At the r²SCAN+D3(BJ)-ATM level, Cd<sub>5</sub>HgSe<sub>2</sub>Te<sub>4</sub> (C2) shows a mean electron effective mass of 0.07 electron masses.
At the LDA level, HgCdZn2Se4 (Pmm2) shows a volume of 24.7 Å³ per atom.
According to HSE06, post-perovskite CaO<sub>3</sub>Pt has a computed band gap of 3.02 eV.
According to GW (G0W0@r²SCAN), Ga2NP (P-4m2) has a computed band gap of 1.68 eV.
Experiment gives unstrained NbSiAs (P4/nmm) a band gap of 0 eV (a metal, no gap). According to LDA, NbSiAs (P4/nmm) (-3% biaxial strain in the (110) plane, other dimensions held) has a computed band gap of 0.00 eV.
At the MACE-MPA-0+D3(BJ) (machine-learned potential) level, CdHgO<sub>7</sub>Zn<sub>5</sub> (R3m) shows a formation energy of -1.30 eV per atom.
At the LDA+U level, Cd<sub>2</sub>S<sub>3</sub>SeZn<sub>2</sub> (Pmm2) shows a computed smallest direct gap of 0.905 eV.
In experiments on ZnS (phase not stated), the density is 4.1 g/cm³ (Ag-activated, small amount). According to PBEsol, rock-salt ZnS (Fm-3m) has a lattice constant a of 5.018 Å, a density of 5.122 g/cm³ and a mean distance to the nearest neighbour of 2.509 Å.
At the r2SCAN level, Br<sub>4</sub>CsCu<sub>2</sub>Li (I222) (+1% uniaxial strain along [100], other dimensions held) shows a mean distance to the nearest neighbour of 2.482 Å, a shortest distance from Li to its first shell of neighbours of 2.561 Å and a longest distance from Li to its first shell of neighbours of 2.561 Å.
According to PBEsol, GaKSi (P-6m2) has a shear modulus (Hill average) of 25.65 GPa, a Young's modulus (Hill average) of 62.00 GPa, an elastic constant C11 of 118.2 GPa, an elastic constant C12 of 31.09 GPa and an elastic constant C13 of 3.97 GPa.
At the PBEsol level, Co<sub>2</sub>NbRu (P4/mmm) (on the lattice of VRuCo2) shows a lowest optical phonon at the zone centre (negative if imaginary) of 186.8 cm⁻¹.
At the PBEsol level, Cd<sub>3</sub>Hg<sub>2</sub>S<sub>7</sub>Zn<sub>2</sub> (R3m) shows a mean electron effective mass of 0.07 electron masses.
At the PBEsol level, HfCoNiSi3 (R3m) (remark: without LO-TO splitting) shows a highest zone-center phonon frequency of 348 cm⁻¹.
According to vdW-DF2, LaMgPt<sub>2</sub>Zn<sub>2</sub> (P-3m1) (remark: without LO-TO splitting) has a highest zone-center phonon frequency of 196 cm⁻¹.
According to r2SCAN, LaWN3 (Cmcm) has a mean electronic relative permittivity of 7.476 and a long-wavelength refractive index (mean over directions) of 2.734.
According to HSE06, AsGa<sub>4</sub>InP<sub>4</sub> (R3m) has a computed band gap of 1.67 eV.